1. CdZn3S3Se in Cm, +1.6% biaxial strain in the (001) plane: DFT-PBE hole eff. mass (directional harmonic avg.) 0.354 m0, E_strained − E_unstrained 3.230 meV atom⁻¹, mean in-plane stress (negative in compression) 1.426 GPa
2. Mn2Hf in P6_3/mmc, hexagonal, -2% (11-20) biaxial strain: PET-MAD-S 1.6 (machine-learned potential) volume 13.6 Å3/atom [experimental value: unstrained Mn2Hf (P63/mmc): volume 14.79 Å³/atom (diffraction)]
3. Fe2CoNi9 in Cmmm: MACE-MPA-0 (machine-learned potential) bulk modulus B 214 GPa
4. VNbTa2O10 in Pm, monoclinic, pressurized to 3 GPa: DFT-r2SCAN distance from O to its farthest first-shell neighbor 2.202 Å, volume strain ε_V -1.611 %
5. Bi2O2Se (bismuth oxyselenide) in I4/mmm, tetragonal: DFT-PBEsol a-axis length 3.874 Å, length of lattice vector c 12.15 Å, density 9.634 g/cm³, mean nearest-neighbour distance 2.504 Å, shortest bond length from O to its first coordination sphere 2.315 Å, distance from O to its farthest first-shell neighbor 2.315 Å [experimental value: a = 3.886, c = 12.207 Å (high-resolution X-ray diffraction)]
6. AlPd in Pm-3m, cubic, keeping the NiAl lattice: DFT-PBE electronic DOS in a window of about ±0.2 eV centered on the Fermi energy 0.279 states/eV per atom, average band velocity magnitude at E_F 11.08 10⁵ m/s
7. HfZr2O6 in P-3m1, trigonal, keeping the Zr2TiO6 lattice: DFT-PBE mean nearest-neighbour distance 2.157 Å, ⟨d_NN⟩ (Hf site, 8-fold coordination) 2.172 Å
8. CaAl2S4 in Fd-3m, cubic: PET-OMAD-S+D3(BJ) (machine-learned potential) volume 20.1 Å3/atom
9. VSi in Amm2, orthorhombic, +0.5% strain applied along the [001] axis: DFT-PBEsol volume 12.8 Å3/atom
10. YbMg2SbBi in P3m1, trigonal, -0.75% strain applied along the [0001] axis: SevenNet-l3i5 (machine-learned potential) lowest zone-center optical phonon frequency (negative if imaginary) 52.47 cm^-1
11. ordered In0.25Al0.75P in P3m1, trigonal, biaxially strained by +3% in the (11-20) plane, cell otherwise fixed: GFN1-xTB (tight binding) E_strained − E_unstrained 19.84 meV atom⁻¹, mean in-plane stress (negative in compression) 4.365 GPa
12. NbSiC2 in P3m1, trigonal: DFT-PBEsol electronic DOS in a window of about ±0.4 eV centered on the Fermi energy 0.362 states/eV per atom
13. ordered W0.25Mo0.75S2 in Pmm2, orthorhombic, +3% (010) biaxial strain: PBE0@PBE theoretical energy gap 1.59 eV
14. NbHf2CN2 in Immm, orthorhombic: DFT-PBEsol density 11.99 g/cm³, mean nearest-neighbour distance 2.224 Å, a-axis length 3.182 Å, lattice constant b 4.447 Å, length of lattice vector c 9.589 Å, ⟨d_NN⟩ (Hf site, 6-fold coordination) 2.237 Å
15. AlBN2 in R3m, rhombohedral: HSE03 theoretical E_g (direct) 5.061 eV
16. ordered SnS0.5Se0.5, 2D sheet: MACE-MPA-0 (machine-learned potential) mean in-plane stiffness (2D Young's modulus) 25.77 N/m